Relaxed structures from a DFT study of InP (F-43m) with Hg on 3.12% of the In sites (6.1×10²⁰ cm⁻³); periodic array of neutral dopants, at the undoped r2SCAN+rVV10 lattice

They can include metastable forms, forms that only their symmetry keeps from distorting, and reference structures, such as a clean host or a free molecule. Many lattices were held, and may come from another functional.

A doped cell (1 Hg, 31 In and 32 P atoms), relaxed in r2SCAN on the undoped crystal's lattice:
64
Lattice="11.7714 0 0 0 11.7714 0 0 0 11.7714" pbc="T T T"
Hg 0 0 0
In 5.886 0 0
In 2.935 2.935 0.016
In 0 5.886 0
In 5.886 5.886 0
In 8.837 8.837 0.016
P 1.472 1.472 1.472
P 7.362 1.471 1.471
P 4.418 4.418 1.474
P 10.3 4.41 1.471
P 1.471 7.362 1.471
P 7.353 7.353 1.474
P 4.41 10.3 1.471
P 10.3 10.3 1.472
In 2.935 0.016 2.935
In 0.016 2.935 2.935
In 5.888 2.941 2.941
In 2.941 5.888 2.941
In 8.83 5.884 2.941
In 5.884 8.83 2.941
In 11.756 8.837 2.935
In 8.837 11.756 2.935
P 4.418 1.474 4.418
P 10.3 1.471 4.41
P 1.474 4.418 4.418
P 7.357 4.414 4.414
P 4.414 7.357 4.414
P 10.298 7.353 4.418
P 1.471 10.3 4.41
P 7.353 10.298 4.418
In 0 0 5.886
In 5.886 0 5.886
In 2.941 2.941 5.888
In 8.83 2.941 5.884
In 0 5.886 5.886
In 5.886 5.886 5.886
In 2.941 8.83 5.884
In 8.83 8.83 5.888
P 1.471 1.471 7.362
P 7.353 1.474 7.353
P 4.414 4.414 7.357
P 10.298 4.418 7.353
P 1.474 7.353 7.353
P 7.357 7.357 7.357
P 4.418 10.298 7.353
P 10.3 10.3 7.362
In 8.837 0.016 8.837
In 5.884 2.941 8.83
In 11.756 2.935 8.837
In 2.941 5.884 8.83
In 8.83 5.888 8.83
In 0.016 8.837 8.837
In 5.888 8.83 8.83
In 2.935 11.756 8.837
P 4.41 1.471 10.3
P 10.3 1.472 10.3
P 1.471 4.41 10.3
P 7.353 4.418 10.298
P 4.418 7.353 10.298
P 10.3 7.362 10.3
P 1.472 10.3 10.3
P 7.362 10.3 10.3
In 8.837 2.935 11.756
In 2.935 8.837 11.756
